Simulation summary

PET-OMat-S (machine-learned potential) run on hexagonal Fe6Sn2GeSi3 (space group P-6m2, #187) finished: Hill shear modulus = 25.67 GPa, polycrystalline Young's modulus (Hill) = 72.19 GPa, elastic modulus C11 = 204.3 GPa, elastic modulus C12 = 200.9 GPa, elastic modulus C13 = 48.84 GPa, elastic modulus C33 = 193.2 GPa
DFT (PBEsol) run on cubic CoNi3Si8 (space group Pm-3m, #221) (remark: doubtful) finished: N(E) within ~0.4 eV of E_F = 0.213 states/eV per atom
optB88-vdW run on hexagonal ZrMoS4 (space group P-6m2, #187) (remark: doubtful: the average over energy may be far from the value at the Fermi level itself, and can even change the other way) finished: N(E) within ~0.4 eV of E_F = 0.184 states/eV per atom
DFT (PBE) run on (110) gallium phosphide surface, 17.5 Å film finished: valence band maximum below the vacuum level = 5.29 eV [observed: ionisation energy = 6.01 eV ((110) face)]
DFT (PBEsol) run on tetragonal InPS4 (space group I-4, #82), neutral H at an interstitial site, 30-atom cell (remark: doubtful: the moment doesn't fit the electron count, so bands are partly filled on this k-mesh) finished: calculated width of the largest electronic gap close to E_F = 1.516 eV, calculated energy separation between the highest filled and lowest empty states = 0.000 eV [observed: undoped InPS4 (I-4): band gap = 3.44 eV]
PW91 run on zinc-blende SnGe finished: N(E) within ~0.4 eV of E_F = 0.076 states/eV per atom
revPBE run on (001) rutile-type silica surface, 5.4 Å film finished: valence band maximum below the vacuum level = 7.75 eV [observed: SiO2 (amorphous): ionisation energy = 9.4 eV]
DFT (PBEsol) run on Cu3CdAl8 (space group Cmmm), neutral Al vacancy (next to 6 Al, 1 Cd and 3 Cu), 24-atom cell finished: mean radial displacement of the defect's first coordination shell (positive outward) = -0.235 Å, largest displacement magnitude among host-lattice atoms = 2.242 Å
DFT (PBE) run on (11-20) trigonal AlBN2 surface (space group P3m1, #156), 8.6 Å film finished: electron affinity = 2.44 eV
PBE+D3 run on aluminum nitride, thin (10-10)-oriented layer, about 14 Å thick, with In for the outermost Al finished: valence band maximum below the vacuum level = 4.69 eV
r2SCAN meta-GGA run on tetragonal tantalum nitride (space group I41md, #109) finished: atomic volume = 10.8 Å3/atom [observed: TaN (P6/mmm): volume = 11.28 Å³/atom (diffraction)]
DFT-LDA run on trigonal bismuth triiodide (space group P-31m, #162), freestanding sheet, 1 layer finished: calculated direct band gap = 2.502 eV [observed: bulk BiI3 (R-3): smallest direct gap = 1.96 eV (single crystal, spectroscopic ellipsometry)]
CHGNet 0.3.0 (machine-learned potential) run on (100) orthorhombic HZO surface (space group Cmmm, #65), 6.8 Å film finished: surface formation energy = 0.70 J/m^2
DFT (PBEsol) run on orthorhombic zirconium ruthenium phosphide finished: N(E) within ~0.4 eV of E_F = 0.549 states/eV per atom
r2SCAN meta-GGA run on monoclinic SnSi5C3Ge3 (space group Cm, #8) finished: heat of formation = 0.32 eV/atom
PET-OMat-S (machine-learned potential) run on orthorhombic Al2AsSb (space group Pmm2, #25) finished: atomic volume = 26.7 Å3/atom
DFT (PBEsol) run on rhombohedral MgCdTi2O6 (space group R3, #146) finished: mean electronic dielectric constant ε_∞ = 5.694, direction-averaged n(0) = 2.386, n_e − n_o = -0.138
DFT-LDA run on AlSe (space group C2/m), sheet, 5 layers finished: energy of cleavage = 0.17 J/m^2
MACE-MPA-0 (machine-learned potential) run on (010) orthorhombic Zn5S2Se2Te surface (space group Imm2, #44), 6.0 Å film (remark: doubtful: the cells may differ in a second way, such as a distortion that only some of them made, so their differences needn't come from the stated change) finished: surface formation energy = 0.32 J/m^2
PBE+D3(BJ) run on monoclinic HfSnS2Se2 (space group Pm, #6) finished: average layer-to-layer distance = 5.966 Å
optB88-vdW run on Ba3HfTi2O9 (space group Cmm2), neutral O vacancy (next to 1 Hf and 1 Ti), 30-atom cell, from the pure elements (remark: doubtful: it includes the strain energy of another functional's geometry) finished: E_f = 6.81 eV
DFT (PBE) run on tetragonal WSi2 (space group I4/mmm), neutral Si vacancy, 27-atom cell, Si-rich (remark: doubtful: it includes the strain energy of another functional's geometry) finished: E_f = 2.50 eV
DFT (PBEsol) run on (110) orthorhombic FeCoB surface (space group Fmmm, #69), 5.3 Å film finished: calculated bandgap energy = 0.00 eV
DFT (PBEsol) run on (010) monoclinic Ge2SeTe surface (space group Cm, #8), 12.1 Å film finished: electron affinity = 4.20 eV